First-principles data

compound	symmetry	system	theory	remark	result	measured
LaZrBr2	R3m	(0001) biaxial strain, ε = +0.5%	LDA	doubtful: the average over energy may be far from the value at the Fermi level itself, and can even change the other way	near-Fermi-level density of states (DOS, window half-width ≈ 0.2 eV) 1.125 states/eV per atom	-
Fe2Pt3Pd3	P4mm	-	PBEsol	-	near-Fermi-level density of states (DOS, window half-width ≈ 0.2 eV) 1.067 states/eV per atom; spin polarisation in the vicinity of the Fermi level -40.41 %; maximum atom-resolved spin moment 3.220 Bohr magnetons	-
InCuH2O2	C2	-	PBEsol	-	near-Fermi-level density of states (DOS, window half-width ≈ 0.2 eV) 0.038 states/eV per atom	-
HfNbS4	-	free-standing 2D crystal, strained +1% along both in-plane axes	PBEsol	-	near-Fermi-level density of states (DOS, window half-width ≈ 0.2 eV) 0.436 states/eV per atom	-
ordered Sn0.5Si1.5GeC	Cm	uniaxial strain ∥ [100]: -2%	PBE	-	near-Fermi-level density of states (DOS, window half-width ≈ 0.2 eV) 0.090 states/eV per atom; E(ε) − E(0) 4.905 meV atom⁻¹; tension-positive uniaxial stress -4.507 GPa	-
Cu2NiSn	F-43m	-	r²SCAN	-	near-Fermi-level density of states (DOS, window half-width ≈ 0.2 eV) 0.355 states/eV per atom; average vF 9.093 10⁵ m/s	-
Sc2AlAs3	P-6m2	-	r²SCAN	-	near-Fermi-level density of states (DOS, window half-width ≈ 0.2 eV) 0.162 states/eV per atom	-
AcH2	Fm-3m	uniaxial strain ∥ [111]: -2.25%	PBEsol	-	near-Fermi-level density of states (DOS, window half-width ≈ 0.2 eV) 0.299 states/eV per atom; average vF 5.718 10⁵ m/s; E(ε) − E(0) 2.997 meV atom⁻¹; tension-positive uniaxial stress -2.477 GPa	-
LaZrGa2Pb2	Amm2	-	PBEsol	-	near-Fermi-level density of states (DOS, window half-width ≈ 0.2 eV) 0.646 states/eV per atom	-
CsMn2P2	I4/mmm	-	BLYP	-	near-Fermi-level density of states (DOS, window half-width ≈ 0.2 eV) 0.691 states/eV per atom; spin polarisation in the vicinity of the Fermi level -68.52 %; maximum atom-resolved spin moment 1.844 Bohr magnetons	ordered moment = 2.94 μB (for Mn, 3.5 K, neutron powder diffraction)
layered perovskite Sr2MoO4	I4/mmm	at a pressure of 12 GPa	PBEsol	-	near-Fermi-level density of states (DOS, window half-width ≈ 0.2 eV) 0.319 states/eV per atom	-
fcc Cu	-	at a pressure of 1.5 GPa	WC	-	near-Fermi-level density of states (DOS, window half-width ≈ 0.2 eV) 0.297 states/eV per atom; average vF 10.92 10⁵ m/s	-
PbSiSb2	R3m	at a pressure of 2 GPa	LDA	-	near-Fermi-level density of states (DOS, window half-width ≈ 0.2 eV) 0.357 states/eV per atom	-
TaCr4C5	R-3m	spin-paired calculation	PBEsol	doubtful	near-Fermi-level density of states (DOS, window half-width ≈ 0.2 eV) 0.811 states/eV per atom; energy difference ΔE relative to the ferromagnetically initialised solution 23.49 meV per Cr atom	-
Ni3Cu3Sn2	Pmm2	shear strain of +4.5% between the [010] and [001] directions	PBE	-	near-Fermi-level density of states (DOS, window half-width ≈ 0.2 eV) 0.537 states/eV per atom; E(ε) − E(0) 3.347 meV atom⁻¹; shear stress τ 1.781 GPa	-
MnP-type PtSi	-	-	PBEsol	-	near-Fermi-level density of states (DOS, window half-width ≈ 0.2 eV) 0.223 states/eV per atom; energy relative to the P213 phase -202.8 meV atom⁻¹	-
Ca2NiMoSb4	P-4m2	at a pressure of 6 GPa	PBE	-	near-Fermi-level density of states (DOS, window half-width ≈ 0.2 eV) 0.478 states/eV per atom	-
β-Nb2N	-	(0001) biaxial strain, ε∥ = +2.4%, ε⊥ = 0	LDA	-	near-Fermi-level density of states (DOS, window half-width ≈ 0.2 eV) 0.417 states/eV per atom	-
ZnNiBi2	P-3m1	-	RPBE	-	near-Fermi-level density of states (DOS, window half-width ≈ 0.2 eV) 0.453 states/eV per atom; average vF 6.180 10⁵ m/s	-
rock salt TiN	-	-	LDA	-	near-Fermi-level density of states (DOS, window half-width ≈ 0.2 eV) 0.406 states/eV per atom; average vF 7.255 10⁵ m/s	-
Co4MgGe	P-6m2	-	PBE	-	near-Fermi-level density of states (DOS, window half-width ≈ 0.2 eV) 1.685 states/eV per atom; spin polarisation in the vicinity of the Fermi level -59.39 %; maximum atom-resolved spin moment 1.356 Bohr magnetons	-
HfSnSO	P3m1	-	SCAN	-	near-Fermi-level density of states (DOS, window half-width ≈ 0.2 eV) 0.709 states/eV per atom; average vF 3.549 10⁵ m/s	-
Hf3MoC4	R-3m	(0001) biaxial strain, ε = +2.25%	rev-vdW-DF2	-	near-Fermi-level density of states (DOS, window half-width ≈ 0.2 eV) 0.212 states/eV per atom	-
PtPdNi2Ge4	Pm	+2.4% biaxial strain in the (001) plane	PBE	-	near-Fermi-level density of states (DOS, window half-width ≈ 0.2 eV) 0.265 states/eV per atom	-